{"formula": "Cu2HgSnSSe3", "sg": "Amm2", "xc": "PET-OMat-S (machine-learned potential)", "shear modulus (Hill average) [GPa]": 16.91, "Young's modulus (Hill average) [GPa]": 45.86, "highest zone-centre vibration of the computed cell [cm⁻¹]": 289.4, "energy relative to the Cm order [meV/atom]": 40.52, "Poisson's ratio (Hill average)": 0.355, "longitudinal speed of sound in a polycrystal [km/s]": 3.548}
{"formula": "SrRu2GeAs", "sg": "Fmm2", "case": "Fmm2 order", "xc": "PET-OMAD-S (machine-learned potential)", "shear modulus (Hill average) [GPa]": 60.77, "Young's modulus (Hill average) [GPa]": 150.1, "highest zone-centre vibration of the computed cell [cm⁻¹]": 281.5, "energy relative to the I4mm order [meV/atom]": 0.824, "Poisson's ratio (Hill average)": 0.235, "longitudinal speed of sound in a polycrystal [km/s]": 4.754}
{"formula": "In3Ga3PSb5", "sg": "Pmm2", "xc": "PET-OMAD-S (machine-learned potential)", "shear modulus (Hill average) [GPa]": 23.64, "Young's modulus (Hill average) [GPa]": 62.34, "Poisson's ratio (Hill average)": 0.319, "longitudinal speed of sound in a polycrystal [km/s]": 3.571, "transverse speed of sound in a polycrystal [km/s]": 1.842, "elastic Debye temperature [K]": 213.7}
{"formula": "wurtzite HgSe", "sg": "P63mc", "xc": "SOGGA", "shear modulus (Hill average) [GPa]": 13.87, "Young's modulus (Hill average) [GPa]": 38.26, "elastic constant C11 [GPa]": 72.80, "elastic constant C12 [GPa]": 47.10, "elastic constant C13 [GPa]": 38.03, "elastic constant C33 [GPa]": 83.21, "measured": "HgSe (F-43m): shear modulus = 14.8 GPa (isotropic average of measured elastic constants)"}
{"formula": "PbCd4Se5", "sg": "I-4", "xc": "DFT (PBEsol)", "shear modulus (Hill average) [GPa]": 8.26, "Young's modulus (Hill average) [GPa]": 23.42, "elastic constant C11 [GPa]": 56.27, "elastic constant C12 [GPa]": 41.82, "elastic constant C13 [GPa]": 43.43}
{"formula": "RbLi2YCl6", "sg": "R-3", "xc": "DFT (PBEsol)", "shear modulus (Hill average) [GPa]": 8.12, "Young's modulus (Hill average) [GPa]": 20.82, "elastic constant C11 [GPa]": 34.09, "elastic constant C12 [GPa]": 11.11, "elastic constant C13 [GPa]": 7.79}
{"formula": "Rb2SrCdSb2", "sg": "P-4m2", "xc": "PET-OMAD-S (machine-learned potential)", "shear modulus (Hill average) [GPa]": 10.08, "Young's modulus (Hill average) [GPa]": 25.75, "elastic constant C11 [GPa]": 35.03, "elastic constant C12 [GPa]": 12.50, "elastic constant C13 [GPa]": 12.29, "elastic constant C33 [GPa]": 29.91}
{"formula": "In3Ga2AlP6", "sg": "Pm", "xc": "PET-OMat-S (machine-learned potential)", "shear modulus (Hill average) [GPa]": 38.35, "Young's modulus (Hill average) [GPa]": 96.69, "Poisson's ratio (Hill average)": 0.261, "Vickers hardness (empirical estimate) [GPa]": 5.790, "longitudinal speed of sound in a polycrystal [km/s]": 5.372, "transverse speed of sound in a polycrystal [km/s]": 3.056}
{"formula": "Ta4Al23", "sg": "P63/mmc", "xc": "DFT (PBEsol)", "shear modulus (Hill average) [GPa]": 59.37, "Young's modulus (Hill average) [GPa]": 149.6, "elastic constant C11 [GPa]": 196.5, "elastic constant C12 [GPa]": 57.33, "elastic constant C13 [GPa]": 55.08, "elastic constant C33 [GPa]": 208.0}
{"formula": "NbV2P", "sg": "Cmcm", "xc": "PET-OMat-S (machine-learned potential)", "shear modulus (Hill average) [GPa]": 99.10, "Young's modulus (Hill average) [GPa]": 253.9, "Poisson's ratio (Hill average)": 0.281, "longitudinal speed of sound in a polycrystal [km/s]": 7.026, "transverse speed of sound in a polycrystal [km/s]": 3.877, "elastic Debye temperature [K]": 531.0}
{"formula": "Tl6AlGaPtO8", "sg": "F-43m", "xc": "MACE-MPA-0 (machine-learned potential)", "shear modulus (Hill average) [GPa]": 21.75, "Young's modulus (Hill average) [GPa]": 59.59, "elastic constant C11 [GPa]": 124.0, "elastic constant C12 [GPa]": 52.26, "elastic constant C44 [GPa]": 15.38, "Poisson's ratio (Hill average)": 0.370}
{"formula": "CrCo5", "sg": "P-62m", "xc": "PET-OMat-S (machine-learned potential)", "shear modulus (Hill average) [GPa]": 109.2, "Young's modulus (Hill average) [GPa]": 261.1, "elastic constant C11 [GPa]": 306.6, "elastic constant C12 [GPa]": 87.48, "elastic constant C13 [GPa]": 44.84, "elastic constant C33 [GPa]": 319.5}